First-principles data

Crystal & Symmetry & System & Theory & Remark & Electron affinity [eV] & lab value \\
\hline
wurtzite CdS(11$\bar{2}$0) surface & - & 4.2 Å film & HSE06@PBE & - & 3.62 & CdS (P63mc): electron affinity 4.8 eV (single crystal, photoemission) \\
TiPbBr$_{6}$ & R3 & freestanding sheet, 2 layers & PBEsol & doubtful & 5.46 & - \\
Al2SbP & R3m & (11-20) surface, 8.2 Å film & PBEsol & - & 4.33 & - \\
WSe$_{2}$ & - & substitutional Mo on the W site in a sheet, 1 in 12 & HSE06 & - & 3.35 & - \\
Mo$_{2}$SeTe$_{3}$ & Pmn2$_{1}$ & freestanding sheet, 1 layer & r2SCAN+rVV10 & doubtful & 3.72 & - \\
Ga$_{6}$Te$_{3}$SeS$_{2}$ & - & freestanding sheet & PBE & doubtful & 4.08 & - \\
SrCaPCl & P4/mmm & (110) surface, 6.1 Å film & PBEsol & - & 2.58 & - \\
c-Si(001) surface & - & 5.4 Å film, hydrogen-capped & HSE06@PBE & - & 3.08 & - \\
Bi2O2Se & I4/mmm & (101) surface, 11.2 Å film & PBE & - & 3.24 & - \\
Sb$_{4}$Te$_{5}$Se & - & freestanding sheet & PBEsol & doubtful & 4.21 & - \\
InGaTe2 & Pm & sheet, 2 layers & HSE06 & - & 3.83 & - \\
GaInSb$_{2}$(11$\bar{2}$0) surface & P3m1 & 9.1 Å film & HSE06+D3(BJ) & - & 3.65 & - \\
GeSnSTe & Amm2 & sheet, 1 layer & LDA & doubtful & 4.06 & - \\
WZ GaAs(10$\bar{1}$0) surface & - & 3.5 Å film & HSE06@PBE & - & 3.20 & GaAs (cubic, F-43m): electron affinity 4.07 eV \\
AlIn$_{2}$P$_{2}$Sb(010) surface & Imm2 & 4.3 Å film & r2SCAN+D4 & - & 3.42 & - \\
MgSiO3 & - & (100) film, about 12 Å thick (on the ordered crystal's own axes), with S for the outermost O & vdW-DF-C09 & - & 3.38 & - \\
Mo2S3Te & Cm & sheet, 1 layer & LDA & doubtful & 4.86 & - \\
In5P3As2 & Imm2 & (100) surface, 8.6 Å film & PBE & - & 4.05 & - \\
MgLiN & - & slab cut parallel to the (101) plane, about 12 Å thick, with Cu for the outermost Li & PBEsol & - & 2.32 & - \\
ZrSe$_{3}$ & P2$_{1}$/m & freestanding sheet, 2 layers & r2SCAN+D3(BJ) & - & 4.92 & - \\
2H-ZnS(10$\bar{1}$0) surface & - & 13.0 Å film & PBE & - & 3.41 & ZnS (phase not stated): electron affinity 3.9 eV (300 K) \\
ScSbSeTe$_{2}$ & R3m & freestanding sheet, 1 layer & LDA & doubtful & 3.72 & - \\
In$_{2}$AuAgO$_{4}$(11$\bar{2}$0) surface & P$\bar{6}$m2 & 6.6 Å film & r²SCAN & - & 4.52 & - \\
BiSbSe$_{3}$ & R3m & freestanding sheet, 2 layers & rev-vdW-DF2 & doubtful & 5.24 & - \\
sodalite-type MgO(001) surface & - & 9.4 Å film & HSE06@PBE & - & 3.51 & MgO (Fm-3m): electron affinity 1 eV \\
ScYO$_{3}$(100) surface & Pnma & 8.6 Å film & PBE & - & 2.53 & - \\
wulfenite (MoPbO$_{4}$) & I4$_{1}$/a & (001) surface, 6.0 Å film & r2SCAN+rVV10 & - & 3.94 & - \\
Al$_{5}$P$_{3}$As$_{2}$(100) surface & Imm2 & 5.9 Å film & vdW-DF-cx & - & 5.19 & - \\
SiO$_{2}$(100) surface & Pna2$_{1}$ & 10.2 Å film & r²SCAN & - & 4.32 & SiO2 (amorphous): electron affinity 0.9 eV (298 K) \\
clausthalite (PbSe) & - & (001) surface, 15.6 Å film & LDA & - & 4.08 & PbSe (Fm-3m): electron affinity 4.2 eV \\
Cd$_{2}$MgO$_{3}$(11$\bar{2}$0) surface & P3m1 & 3.4 Å film & HSE06@PBE & - & 3.70 & - \\
GeSiO$_{4}$(010) surface & Cmmm & 6.1 Å film & optB88-vdW & - & 5.77 & - \\